Computed values

When the (110) surface of Ti3RhZn2 in P4mm (4.4 Å film) is calculated with HSE06, the work function φ is 4.34 eV.
When the point defect C_{N} in orthorhombic Zr3SnN in Cmcm (site fraction 1/6) is calculated with HSE06, the energy of substitution is 1.42 eV.
We ran PBEsol on the point defect Se_{S}⁰ in monoclinic Ba2Cu2SSe2 in C2/m (supercell of 28 atoms) and found that its computed widest gap in the density of states around EF is 0.897 eV and its computed HOMO-LUMO energy gap ΔEHL is 0.897 eV.
As measured, undoped Li3TaO4 (alloy, Fm-3m) has a band gap of 4.65 eV. When the point defect Zn_{Li} (site 3 of 3) in monoclinic Li3TaO4 (trilithium tantalate) in P2/c (site fraction 1/12) is calculated with PBEsol, the computed widest gap in the density of states around EF is 3.669 eV and the computed HOMO-LUMO energy gap ΔEHL is 0.000 eV.
When the (11-20) face of rhombohedral Zr2B in R3m (6.3 Å slab) is calculated with PBEsol (remark: doubtful: the cells may differ in a second way, such as a distortion that only some of them made, so their differences needn't come from the stated change), the γ_surf is 2.20 J/m².
We ran PBEsol on the point defect S_{Cl} (2-fold site) in a sheet of PuCl3 (plutonium(III) chloride) (site fraction 1/24) (remark: doubtful) and found that its work function φ is 5.64 eV.
When the point defect V_{As}⁰ (site 1 of 2) in orthorhombic Nb4AsP3 in Pmm2 (32-atom host supercell, chemical potentials taken from the elemental phases) is calculated with PET-MAD-S 1.6+D3(BJ) (machine-learned potential), the formation energy E_f is 3.73 eV.
When hexagonal TaVGe in P-62m is calculated with SevenNet-l3i5 (machine-learned potential), the heat of formation is -0.35 eV/atom.
When Al substituting for Ni in CoNiCu2 in P-6m2 (1 in 9) is calculated with r2SCAN, the density of states N(E) averaged over approximately EF ± 0.4 eV is 0.682 states/eV per atom, the spin polarisation in the vicinity of the Fermi level is -38.35 %, the total spin magnetic moment of the cell is 18.46 μB and the maximum local spin moment is 1.985 μB.
When Co2GaGe in Fm-3m is calculated with PBEsol+DMFT, the long-time d-shell moment in the paramagnet (maximum over sites) is 0.341 μB, the instantaneous d-shell moment (maximum over sites) is 1.370 μB and the quasiparticle mass enhancement is 1.648.
When orthorhombic B2NP in Pmn21 is calculated with PET-MAD-S 1.6 (machine-learned potential), the Debye temperature derived from elastic moduli is 1236 K.
We ran HSE06 on the (100) face of orthorhombic MgZn2Se2Te in Imm2 (6.2 Å slab) and found that its mean nearest-neighbor separation is 2.473 Å, its z_max − z_min of the slab's atomic positions is 4.769 Å and its minimum distance between any two atoms is 2.401 Å.
We ran HSE06 on the point defect Hf_{Ti} (site 1 of 2) in hexagonal Ti4SnC2Se in P-6m2 (site fraction 1/16) (remark: doubtful: it includes the strain energy of another functional's geometry) and found that its energy of substitution is 0.21 eV.
When a neutral O vacancy (3-fold site) in NaAgN2O4 in Fdd2 (32-atom cell, from the pure elements) is calculated with r2SCAN, the formation energy E_f is 2.38 eV.
When the (010) face of monoclinic InGaAsSb in Cm (4.3 Å slab) is calculated with HSE06, the E_vac − E_CBM is 3.51 eV.
When the (010) face of monoclinic IrPdSi2 in P21/m (5.3 Å slab) is calculated with PBEsol, the mean nearest-neighbor separation is 2.346 Å, the z_max − z_min of the slab's atomic positions is 3.311 Å and the minimum distance between any two atoms is 2.302 Å.